DFT results

Crystal	Space group	System	Functional	Volume per atom [A^3/atom]	experiment
lanarkite (Pb2SO5)	-	-1% biaxial strain parallel to (001)	DFT-r2SCAN	15	unstrained Pb2SO5 (C2/m): volume = 15.39 Å³/atom (diffraction)
SrHfNi2Sb2	R3m	-	MACE-MPA-0 (machine-learned potential)	23	-
HfZr2Nb2N5	R3m	-	PET-OMAD-S (machine-learned potential)	11	-
Mg5Hg3S4Se4	R3m	-1.5% biaxial strain parallel to (0001)	DFT-PBE	26	-